According to AM05, SnIrHfLi (F$\bar{4}$3m, #216) has a V/N of 16 A^3/atom.
At the r2SCAN level, In$_4$N$_2$PSb (P3m1, #156) (-2% (0001) biaxial strain) shows a V/N of 22 A^3/atom.
According to HSE12s, Sn$_2$Cu$_2$Pd (P$\bar{6}$m2, #187) has a V/N of 18 A^3/atom.
According to vdW-DF, CaNb2O6 (C2/m) (-1% biaxial strain in the (001) plane) has a V/N of 14 A^3/atom. Experimentally, unstrained CaNb2O6 (Pbcn) has a volume of 12.41 Å³/atom (diffraction).